rev-vdW-DF2 gives perfluoronaphthalene (C10F8) (uniaxial [010] strain of +2.4%, laterally clamped) (remark: doubtful) a direction-averaged hole mass mh (harmonic mean) of 8.410 m₀.

PET-MAD-S 1.6 (machine-learned potential) predicts that Ni2CoRuSi8 [R-3m, No. 166] (pressure: 6 GPa) has an average volume per atom of 12.8 Å³ per atom.

r2SCAN predicts that willemite-type zinc germanate has an average volume per atom of 13.3 Å³ per atom. When it is measured, the volume is 13.41 Å³/atom (diffraction).

WC gives triiron nitride [P6322, No. 182] (udud magnetic order) a magnetic moment of 0.00 μ_B/atom. Experimentally, Fe3N (P6322) has a saturation moment per atom of 1.5 μB (spontaneous magnetisation).

LDA gives CuTi3 [Pm-3m, No. 221] (-0.5% isotropic strain within the (110) plane) an average volume per atom of 14.5 Å³ per atom. As measured, unstrained CuTi3 (P4/mmm) has a volume of 15.53 Å³/atom (diffraction).

LDA gives Pd2ZrBaSb2 [P-3m1, No. 164] (+3% (0001) biaxial strain, out-of-plane dimension fixed) a DOS within ~0.2 eV of EF of 0.503 states/eV per atom.

PBE+U gives Mn8ZnCo3O16 [P-4m2, No. 115] a ΔHf of -1.86 eV atom⁻¹.

r2SCAN predicts that Co8W [I4/mmm, No. 139] has an elastic stiffness coefficient c13 of 135.4 GPa, an elastic stiffness coefficient c33 of 200.6 GPa, an elastic stiffness coefficient c44 of 143.8 GPa, a maximum atom-resolved spin moment of 1.762 μ_B, an isotropic Poisson ratio (VRH) of 0.273 and a longitudinal sound speed in the polycrystalline material of 5.221 km s⁻¹.

TASK predicts that Y2CoNi4Si3 [P-4m2] has a DOS within ~0.2 eV of EF of 0.553 states/eV per atom, a spin polarization near the Fermi level of -18.54 % and a maximum atom-resolved spin moment of 2.013 μ_B.

PBEsol gives Mo5Mn4Ti [P4/mmm, No. 123] a lowest optical phonon frequency at Γ (imaginary shown as negative) of 60.42 cm^-1.

r2SCAN predicts that AlAuF6 [R-3] (remark: doubtful) has a lattice constant c of 13.68 angstrom and a ⟨dNN⟩ (Au site, 6-fold coordination) of 2.123 angstrom.

r²SCAN+rVV10 gives Al5Ni2RhRu2 [R-3m, No. 166] a DOS within ~0.2 eV of EF of 0.346 states/eV per atom.